DFT results

CaB3O3(OH)5·4H2O [P21/c] by MS2 → formation energy -1.55 eV per atom
GeIr [#62] by MS2 → average volume per atom 15.2 Å³/atom [expt.: volume 15.37 Å³/atom (diffraction)]
Pt [Fm-3m] by SCAN → average volume per atom 15.0 Å³/atom [expt.: volume 15.08 Å³/atom (diffraction)]
K2Mn(SO4)2·2H2O [P-1] by vdW-DF-cx (remark: in its own antiferromagnetic order) → magnetic moment 0.00 μB per atom
langasite-type Ca₃Ga₃O₁₄Si₂Ta by MS2 → average volume per atom 12.3 Å³/atom [expt.: volume 12.35 Å³/atom (diffraction)]
zircon GdO₄V by r²SCAN+D3 → B0 138 GPa [expt.: bulk modulus 114.6 GPa (powder, ultrasonic measurements)]
B₃Cd₄GdO₁₀ [#8] by r²SCAN → spin magnetic moment μS on the gadolinium atom 6.66 μ_B
spinel HgIn₂S₄ by r²SCANh → a 10.910 angstrom [expt.: a = 10.812 Å (spinel)]